crystal; symmetry; system; functional; remark; result; measured
Y2C electride; -; strained +1.12% in shear between [11-20] and [0001]; WC; -; "DOS within ~0.2 eV of EF 0.938 states/eV per atom; mean magnitude of the group velocity on the Fermi surface 2.157 10⁵ m/s"; -
B2 CdLa; -; -; DFT-r2SCAN; -; "DOS within ~0.2 eV of EF 1.304 states/eV per atom; mean magnitude of the group velocity on the Fermi surface 2.921 10⁵ m/s; isotropic shear modulus μ (Hill approximation) 19.28 GPa; Young's modulus (Voigt–Reuss–Hill average) 50.79 GPa; C11 57.98 GPa; C12 40.41 GPa"; -
TaNiGe; Imm2; -; DFT (LDA); -; "DOS within ~0.2 eV of EF 0.436 states/eV per atom; ΔE (vs. Pnma phase) 63.17 meV atom⁻¹"; -
La4Ag2CdGa; R-3m; -; DFT-PBEsol; -; DOS within ~0.2 eV of EF 1.177 states/eV per atom; -
Mn2AlInN; P4/mmm; -; SCAN; -; "DOS within ~0.2 eV of EF 0.431 states/eV per atom; near-EF spin polarization -48.78 %; maximum local spin moment 3.693 Bohr magnetons"; -
Lu5BiSe4; Immm; -; r²SCAN+SOC; -; DOS within ~0.2 eV of EF 0.417 states/eV per atom; -
Li8Si; I4/mmm; -; DFT-PBEsol; -; DOS within ~0.2 eV of EF 0.319 states/eV per atom; -
Ni2Cu4Al; C2/m; -; DFT-PBEsol; -; DOS within ~0.2 eV of EF 0.483 states/eV per atom; -
Co2PtAl4; Imm2; -; vdW-DF-cx; -; DOS within ~0.2 eV of EF 0.490 states/eV per atom; -
HgCd2SnS4; Cmmm; -; DFT-r2SCAN; -; DOS within ~0.2 eV of EF 0.214 states/eV per atom; -
FePt3Ni3; R3m; -; BEEF-vdW; -; "DOS within ~0.2 eV of EF 1.178 states/eV per atom; near-EF spin polarization -58.73 %; maximum local spin moment 2.811 Bohr magnetons"; -
La4ZnAg2In; R-3m; -; DFT-HSE06; -; DOS within ~0.2 eV of EF 0.646 states/eV per atom; -
Ti3Sn; Pmmn; uniaxial strain ε = +1% along [001]; DFT-PBEsol; -; "DOS within ~0.2 eV of EF 1.098 states/eV per atom; energy relative to the unstrained structure 0.787 meV atom⁻¹; tension-positive uniaxial stress 1.672 GPa"; -
TiNb2WC4; R3m; -; DFT-r2SCAN; -; "DOS within ~0.2 eV of EF 0.335 states/eV per atom; isotropic shear modulus μ (Hill approximation) 213.8 GPa; Young's modulus (Voigt–Reuss–Hill average) 523.1 GPa; C11 595.4 GPa; C12 160.5 GPa; C13 191.5 GPa"; -
Fe3Sn2; R-3m; ε_biax = -3% in the (0001) plane; DFT-r2SCAN; -; "DOS within ~0.2 eV of EF 0.462 states/eV per atom; near-EF spin polarization -21.59 %; maximum local spin moment 2.343 Bohr magnetons"; unstrained Fe3Sn2 (R-3m): ordered moment = 2.1 μB (single crystal, for Fe, 5 K, saturation magnetization per Fe)
Ga5P4As; R-3m; in the unit cell of In5P4As; DFT-HSE06; doubtful; DOS within ~0.2 eV of EF 0.369 states/eV per atom; -
Co3RhAl4; Im-3m; -; DFT-r2SCAN; -; "DOS within ~0.2 eV of EF 0.361 states/eV per atom; isotropic shear modulus μ (Hill approximation) 130.8 GPa; Young's modulus (Voigt–Reuss–Hill average) 322.7 GPa; C11 341.4 GPa; C12 131.9 GPa; C44 151.8 GPa"; -
IrMoO5; Amm2; pressure: 2 GPa; DFT (LDA); -; DOS within ~0.2 eV of EF 0.277 states/eV per atom; -
Mn3Fe2Co2; Fmmm; -; DFT-PBEsol; -; "DOS within ~0.2 eV of EF 1.599 states/eV per atom; near-EF spin polarization 9.24 %; maximum local spin moment 2.248 Bohr magnetons"; -
Nb5MoCu4; P4/mmm; -; DFT-r2SCAN; -; DOS within ~0.2 eV of EF 0.745 states/eV per atom; -
In2Ga2NAs3; P3m1; -; DFT (LDA); -; DOS within ~0.2 eV of EF 0.139 states/eV per atom; -
Y2AsSb; P3m1; -; DFT-HSE06; -; DOS within ~0.2 eV of EF 0.107 states/eV per atom; -
Nb4ReMo; Cmmm; at 3 GPa; DFT-r2SCAN; -; DOS within ~0.2 eV of EF 0.555 states/eV per atom; -
InAl2; P-3m1; -; DFT-PBEsol; -; "DOS within ~0.2 eV of EF 0.425 states/eV per atom; mean magnitude of the group velocity on the Fermi surface 13.04 10⁵ m/s"; -
NbMnAs; P-62m; -; DFT-HSE06; not the ground state; "DOS within ~0.2 eV of EF 0.405 states/eV per atom; near-EF spin polarization -22.82 %; maximum local spin moment 3.689 Bohr magnetons"; -
ZnSnSeTe; Amm2; -; SOGGA11; -; "DOS within ~0.2 eV of EF 0.397 states/eV per atom; mean magnitude of the group velocity on the Fermi surface 6.583 10⁵ m/s"; -
FeAu; R-3m; -; DFT-HSE06; -; "DOS within ~0.2 eV of EF 0.245 states/eV per atom; near-EF spin polarization -13.55 %; maximum local spin moment 3.324 Bohr magnetons"; FeAu (P4/mmm): ordered moment = 2.5 μB (film, for Fe)
NiAs-type MoN; -; strained +1.8% in shear between [11-20] and [1-100]; optB88-vdW; -; "DOS within ~0.2 eV of EF 0.493 states/eV per atom; mean magnitude of the group velocity on the Fermi surface 6.637 10⁵ m/s; energy relative to the unstrained structure 1.825 meV atom⁻¹; shear stress 3.267 GPa"; -
NiInSn; P4mm; pressure: 4 GPa; AM05; doubtful; DOS within ~0.2 eV of EF 0.380 states/eV per atom; -
Heusler Co2FeSi; -; -; vdW-DF; -; "DOS within ~0.2 eV of EF 1.209 states/eV per atom; mean magnitude of the group velocity on the Fermi surface 1.983 10⁵ m/s; near-EF spin polarization -69.20 %; maximum local spin moment 2.874 Bohr magnetons"; ordered moment = 2.6 μB (L2_1 full Heusler, for Fe, 300 K, XMCD at L2)
Y3PdZn2; P4/mmm; -1.2% uniaxial strain along [001]; DFT (LDA); -; DOS within ~0.2 eV of EF 0.689 states/eV per atom; -
Co3Ni; P-6m2; -; mBEEF; -; "DOS within ~0.2 eV of EF 0.750 states/eV per atom; mean magnitude of the group velocity on the Fermi surface 3.740 10⁵ m/s; near-EF spin polarization -65.89 %; maximum local spin moment 1.796 Bohr magnetons"; -